| compound | space group | system | experiment | method | result |
|---|---|---|---|---|---|
| GeSi3 | #156 | at p = 1 GPa | - | PBEsol | lattice constant a 3.857 Å; lattice constant c 6.370 Å; density 3.174 g/cm³; mean distance to the nearest neighbour 2.362 Å; shortest distance from Si to its first shell of neighbours 2.356 Å; longest distance from Si to its first shell of neighbours 2.408 Å |
| Al2B4N5As | #156 | at p = 6 GPa | - | PBE+D3(BJ) | lattice constant a 2.572 Å; lattice constant c 20.19 Å; density 3.478 g/cm³; mean distance to the nearest neighbour 1.672 Å; shortest distance from Al to its first shell of neighbours 1.823 Å; longest distance from Al to its first shell of neighbours 2.259 Å |
| Ni4AgCuSn2 | R-3m | - | - | PBE | lattice constant a 4.301 Å; lattice constant c 21.22 Å; density 9.431 g/cm³; mean distance to the nearest neighbour 2.573 Å; shortest distance from Sn to its first shell of neighbours 2.576 Å; longest distance from Sn to its first shell of neighbours 3.051 Å |
| Sc5Y2N7 | #166 | -0.75% isotropic strain within the (0001) plane | - | r2SCAN | lattice constant a 3.246 Å; lattice constant c 56.25 Å; density 4.860 g/cm³; mean distance to the nearest neighbour 2.290 Å; shortest distance from N to its first shell of neighbours 2.275 Å; longest distance from N to its first shell of neighbours 2.372 Å |
| Al3As2Sb | #119 | - | - | r2SCAN | lattice constant a 4.136 Å; lattice constant c 17.51 Å; density 3.908 g/cm³; mean distance to the nearest neighbour 2.509 Å |
| Li4RhH4 | I4/m | - | a = 6.36 Å (single crystal, single-crystal X-ray precession photographs), density 2.707 g/cm³ (tetragonal, single crystal, single-crystal X-ray diffraction) | PBEsol | lattice constant a 6.255 Å; density 2.808 g/cm³; mean distance to the nearest neighbour 1.812 Å |
| Ga2NAs | Pm | - | - | PBEsol | lattice constant a 6.202 Å; lattice constant b 3.575 Å; lattice constant c 11.92 Å; density 5.741 g/cm³; mean distance to the nearest neighbour 2.105 Å; β of the conventional cell 90.14 ° |
| ZnCdMg2O4 | #123 | - | - | PBEsol | lattice constant a 4.399 Å; lattice constant c 4.400 Å; density 5.663 g/cm³; mean distance to the nearest neighbour 2.200 Å |